First-principles data

compound & symmetry & system & functional & average volume per atom [Å3/atom] & experiment \\
\hline
YInGa$_2$O$_6$ & P$\bar{3}$m1, #164 & +1.5% (0001) biaxial strain & DFT-PBEsol & 12.1 & - \\
NaCaCo$_2$F$_7$ & Imma, #74 & - & PBE+U & 13.1 & - \\
NbZr2CN2 & P3m1 & - & DFT-PBE & 11.9 & - \\
Pb$_3$Zn$_2$SeTe$_4$ & C2/m, #12 & uniaxial [100] strain of -0.8% & PET-MAD-S 1.6 (machine-learned potential) & 32.3 & - \\
Hf$_3$Pt & P6$_3$/mmc, #194 & under 5 GPa pressure & DFT-PBE & 19.3 & - \\
ScSnSe2I & I-4m2 & - & DFT (LDA) & 31.9 & - \\
CdCuO$_2$ & R3m, #160 & uniaxial [0001] strain of +0.5% & WC & 13.5 & - \\
PdCu$_4$Al$_4$Sn & Cm, #8 & +1.5% (001) biaxial strain & DFT-PBEsol & 15.0 & - \\
Ag2NiSn & F-43m & -1.5% uniaxial strain along [001] & WC & 16.5 & - \\
SnSi$_5$Ge$_6$ & P3m1, #156 & -3% (0001) biaxial strain & PET-OMat-S (machine-learned potential) & 22.0 & - \\
fluoroperovskite CsCaF$_3$ & - & - & DFT-PBEsol & 18.2 & - \\
Ta$_2$Nb$_2$AsP$_3$ & C2, #5 & uniaxial [100] strain of -1% & DFT-PBE & 16.3 & - \\
In$_2$O$_3$ & P$\bar{3}$m1, #164 & - & MACE-MPA-0 (machine-learned potential) & 13.0 & In2O3 (R-3c): volume = 12.61 Å³/atom (diffraction) \\
TiSiO$_4$ & C2, #5 & uniaxial [001] strain of +4.5% & DFT-PBEsol & 18.6 & - \\
ScTaO4 & Pc & at 12 GPa & SevenNet-l3i5 (machine-learned potential) & 10.4 & - \\
Zr$_2$HfSiO$_8$ & Cmm2, #35 & - & DFT-PBE & 11.6 & - \\